[HSEsol] Na2Ti6O13 (No. 12): formation enthalpy = -3.11 eV per atom; vs experimental value: formation enthalpy -6320 kJ/mol (powder, 298.15 K, hydrofluoric acid solution calorimetry)
[revTPSS] cotunnite (PbCl2) (No. 62): formation enthalpy = -1.17 eV per atom; vs experimental value: formation enthalpy -359.4 kJ/mol (C23, 298.15 K)
[PET-MAD (a learned potential that was trained on r2SCAN), at its own relaxed structure and not DFT's] LBO (LiB3O5): formation enthalpy = -2.60 eV per atom; vs experimental value: formation enthalpy -1113.7 kcal/mol for Li2B6O10 (polycrystal, 298 K, solution calorimetry)
[r2SCAN+rVV10] NaCaB5O6(OH)6·5H2O (No. 2): formation enthalpy = -1.76 eV per atom
[PBE+D3] cristobalite-type BPO4: formation enthalpy = -2.31 eV per atom
[r2SCAN+rVV10, corrected for spin-orbit coupling] MnWO4 (No. 13): formation enthalpy = -2.33 eV per atom; vs experimental value: formation enthalpy -1305 kJ/mol (powder, 298.15 K)
[DFT-PBEsol] molybdite (MoO3): formation enthalpy = -1.94 eV per atom; vs experimental value: formation enthalpy -745.6 kJ/mol (MoO3 type, 298 K)
[DFT-PBEsol] NbF5 (C2/m) (remark: it relaxed far from the starting structure): formation enthalpy = -3.11 eV per atom; vs experimental value: formation enthalpy -1814 kJ/mol (MoF5 type)
[r2SCAN, corrected for spin-orbit coupling] wolframite NiWO4: formation enthalpy = -1.98 eV per atom; vs experimental value: formation enthalpy -1.958 eV/atom (298 K)
[B3LYP] antifluorite Be2B: formation enthalpy = 0.02 eV per atom; vs experimental value: formation enthalpy -16.7 kcal/mol (298 K)
[DFT-r2SCAN] spinel HgCr2S4: formation enthalpy = -0.85 eV per atom
[revPBE] BaGa2Ge2O8 (No. 14): formation enthalpy = -1.89 eV per atom